Calculated properties

PbRuTeO6 (space group P312), +1% biaxial strain in the (0001) plane | SevenNet-0 (machine-learned potential) (remark: without LO-TO splitting) | highest zone-center phonon: 556 cm-1
BrCl2HRb4 (space group P2/m) | DFT (r2SCAN) | lowest optical phonon at the zone centre (negative if imaginary): 36.20 cm⁻¹
AlFe8 (space group I4/mmm) | DFT-PBEsol | magnetic moment: 1.7 μB/atom
AlNaSe2 (space group I4/mcm) | DFT (r2SCAN) | lattice constant a: 7.638 Å | lattice constant c: 6.338 Å | density: 3.735 g/cm³ | mean distance to the nearest neighbour: 2.600 Å | mean distance from Al to its 4 nearest neighbours: 2.410 Å [lab value: a = 7.76, c = 6.16 Å (diffraction cell quoted from ICSD 44704)]
Cd3HgS6Zn2 (space group P3m1) | PET-OMat-S (machine-learned potential) | shear modulus (Hill average): 21.15 GPa | Young's modulus (Hill average): 56.37 GPa | elastic constant C11: 82.64 GPa | elastic constant C12: 43.42 GPa | elastic constant C13: 37.33 GPa | elastic constant C33: 104.7 GPa
V2MoRh (space group P4/mmm) | HSE12s | calculated band gap: 0.0 eV
Ga2O3 (space group Pbcn), +2% [001] uniaxial strain | evGW0@PBEsol | calculated band gap: 4.4 eV [lab value: unstrained Ga2O3 (monoclinic, C2/m): band gap = 4.9 eV]
Heusler Co2MnSb (space group Fm-3m), P = 1.5 GPa | r2SCAN+rVV10 | calculated band gap: 0.0 eV
La2N3Zr (space group P-3m1) | DFT-PBEsol | formation energy: -1.5 eV/atom
Al2MoZn (space group I-4m2) | PET-OMat-S (machine-learned potential) | lowest optical phonon at the zone centre (negative if imaginary): 141.9 cm⁻¹
Y2Ni6B (space group Fm-3m) | DFT (r2SCAN) | calculated band gap: 0.0 eV
Bi2OSe2 (space group Cmc2_1) | DFT-PBEsol | bulk modulus: 46 GPa
AlCuPt2 (space group P4/mmm) | optB86b-vdW | formation energy: -0.7 eV/atom
AuGaLiSc (space group F-43m) | QSGW | calculated band gap: 0.7 eV
S2Te (space group C2), P = 2 GPa | r2SCANh | calculated band gap: 1.6 eV
Ti3Au (space group P4/mmm) | DFT (LDA) | density of states within about 0.2 eV of the Fermi level: 0.955 states/eV per atom | mean Fermi velocity: 2.201 10⁵ m/s